Formula & Symmetry & System & measured & Theory & Remark & Volume [Å³/atom] \\
\hline
AsGaInN & R3m, no. 160 & uniaxial strain ∥ [0001]: +2% & - & PBE & - & 19.9 \\
ordered Sn$_{0.375}$Si$_{0.125}$Ge$_{0.5}$ & Amm2, no. 38 & - & - & PET-OMAD-S (machine-learned potential) & - & 26.7 \\
diindium pentatelluride (In$_{2}$Te$_{5}$) & I4/m, no. 87 & - & In2Te5 (C2/c): volume = 35.19 Å³/atom (diffraction) & RPBE & - & 41.5 \\
CGeSi$_{2}$ & P$\bar{4}$m2, no. 115 & +2% isotropic strain within the (001) plane & - & GFN1-xTB (tight binding) & - & 16.6 \\
silicon dioxide (SiO$_{2}$) & I4$_{1}$/amd, no. 141 & - & SiO2 (P3221): volume = 12.57 Å³/atom (diffraction) & PBE & - & 8.8 \\
ordered NiSi$_{0.5}$Ge$_{0.5}$ & Pmc2$_{1}$, no. 26 & - & - & PBE & - & 13.0 \\
ordered Ge$_{0.875}$Si$_{0.125}$ & C2/m, no. 12 & -0.5% isotropic strain within the (001) plane & - & GFN1-xTB (tight binding) & - & 23.9 \\
ordered Ge$_{1.5}$Si$_{1.5}$N$_{4}$ & Pm, no. 6 & - & - & PBE & - & 11.6 \\
trigonal tellurium & - & +2.4% isotropic strain within the (0001) plane & unstrained Te (P3121): volume = 33.94 Å³/atom (diffraction) & PBE+D3 & - & 34.0 \\
ordered SnSe$_{0.5}$S$_{1.5}$ & R$\bar{3}$m, no. 166 & - & - & PBEsol & - & 23.9 \\
CoTa$_{2}$ & I4/mcm, no. 140 & +1% isotropic strain within the (001) plane & unstrained CoTa2 (I4/mcm): volume = 15.49 Å³/atom (diffraction) & SevenNet-l3i5 (machine-learned potential) & - & 15.7 \\
manganese(II) titanate-II & - & - & MnTiO3 (R-3): volume = 10.89 Å³/atom (diffraction) & rigid-ion Morse (force field) & - & 10.8 \\
CoMo$_{2}$Ru$_{5}$ & Amm2, no. 38 & - & - & PBE & - & 13.8 \\
InGaAsSb & P2221 & - & - & r2SCAN & - & 28.7 \\
hexagonal zinc(II) selenide & - & +1.5% isotropic strain within the (0001) plane & unstrained ZnSe (P63mc): volume = 22.39 Å³/atom (diffraction) & PBE+D3(BJ) & - & 23.1 \\
AlInN$_{2}$O$_{8}$ & C2, no. 5 & - & - & SevenNet-l3i5 (machine-learned potential) & - & 12.1 \\
AlInO$_{3}$ & Cc, no. 9 & uniaxial strain ∥ [010]: +1.5% & - & PBE & - & 15.5 \\
ordered Hf$_{0.25}$Zr$_{0.75}$N & P$\bar{3}$m1, no. 164 & at 12 gigapascals & - & PBEsol & - & 11.2 \\
NaNiO$_{4}$Ta & P4$_{3}$22, no. 95 & - & - & PBE+U & - & 12.2 \\
CdCoF$_{4}$ & Cmmm, no. 65 & - & - & vdW-DF-cx & - & 13.6 \\
In4GaN5 & R3m & - & - & LDA & - & 14.5 \\
O$_{6}$Sr$_{2}$TiZr & Amm2, no. 38 & - & - & PBEsol & - & 13.1 \\
Ni$_{2}$RuSi$_{4}$W & Pm, no. 6 & at 6 gigapascals & - & MACE-MPA-0 (machine-learned potential) & - & 13.0 \\
lanthanum lutetium oxide (LaLuO$_{3}$) & R$\bar{3}$c, no. 167 & at 12 gigapascals & - & MACE-MPA-0 (machine-learned potential) & - & 13.7 \\
silver tantalate (AgTaO$_{3}$) & Pm$\bar{3}$m, no. 221 & +1.5% isotropic strain within the (001) plane & unstrained AgTaO3 (R3c): volume = 12.10 Å³/atom (diffraction) & PBEsol & - & 12.7 \\
GeS$_{3}$SeSn & P3m1, no. 156 & - & - & r2SCAN+D3(BJ) & - & 22.1 \\
sphalerite-type cadmium(II) selenide & - & - & CdSe (P63mc): volume = 28.05 Å³/atom (diffraction) & PBE+U & - & 29.8 \\
In2GaSb3 & P3m1 & - & - & MACE-MPA-0 (machine-learned potential) & - & 34.0 \\
Hf$_{2}$O$_{8}$TiZr & Amm2, no. 38 & - & - & SevenNet-l3i5 (machine-learned potential) & - & 11.2 \\
AgCuSn & I4/mmm, no. 139 & - & - & r2SCAN & - & 17.9 \\
KLaO$_{6}$Sn$_{2}$ & P4/mmm, no. 123 & +1.5% isotropic strain within the (110) plane & - & PET-OMat-S+D3(BJ) (machine-learned potential) & - & 13.9 \\
TaSbO5 & Pm & - & - & MACE-MPA-0 (machine-learned potential) & doubtful & 14.2 \\